{"compound": "2H-tungsten telluride", "system": "2D sheet, 2 monolayers", "method": "PBE+rVV10L", "electron affinity [eV]": 3.67}
{"compound": "zinc-blende aluminum antimonide", "system": "(110) face, thickness t = 8.7 Å", "method": "DFT-PBEsol", "ionization potential [eV]": 4.89, "experimental value": "ionisation energy 5.22 eV ((110) face)"}
{"compound": "hexagonal FeZr6S2", "space_group": "P-62m", "method": "DFT-PBEsol", "volume [Å³ per atom]": 17.7}
{"compound": "GeTiO4", "space_group": "Cmmm", "method": "DFT-PBE", "lattice constant a [Å]": 6.479, "lattice constant b [Å]": 6.506, "lattice constant c [Å]": 2.918}
{"compound": "α-titanium nitride iodide", "system": "2D sheet, 3 monolayers", "method": "DFT (LDA)", "remark": "doubtful: the k-mesh, or the interpolation on it, may be too coarse", "work function [eV]": 5.60}
{"compound": "MgZnCd3O5", "space_group": "Cm", "method": "DFT-PBEsol", "calculated band gap [eV]": 0.22}
{"compound": "trigonal ordered In0.5Ga0.5AlO3", "space_group": "P-3m1", "system": "(10-10) face, thickness t = 11.0 Å", "method": "DFT-PBE", "remark": "doubtful: it includes the strain energy of another functional's geometry", "surface energy [J/m²]": 0.95}
{"compound": "orthorhombic NiCoSi2", "space_group": "Pmm2", "method": "r2SCAN+rVV10", "calculated band gap [eV]": 0.00}
{"compound": "fcc copper", "system": "(111) face, thickness t = 16.8 Å", "method": "RPBE", "work function [eV]": 4.59, "experimental value": "work function 4.9 eV (fcc, (111) face, STM local work function spectroscopy)"}
{"compound": "monoclinic Ga3In3Se2Te4", "space_group": "Cm", "system": "Br_Te defect (site 2 of 4), 1/12 substitution", "method": "r2SCAN+D3(BJ)", "remark": "doubtful", "substitution energy [eV]": 0.27}
{"compound": "alpha-magnesium hydride", "system": "Cu_Mg defect, 1/16 substitution", "method": "hybrid DFT (HSE06)", "calculated widest gap near the Fermi level [eV]": 1.611, "calculated gap between filled and empty levels [eV]": 1.562, "net spin moment of the cell [μB]": 1, "largest spin moment on one atom [μB]": 0.484}
{"compound": "monoclinic ordered Cd0.5Hg0.5Br2", "space_group": "C2/m", "system": "2D sheet, 2 monolayers", "method": "HSE06@PBE", "electron affinity [eV]": 4.61}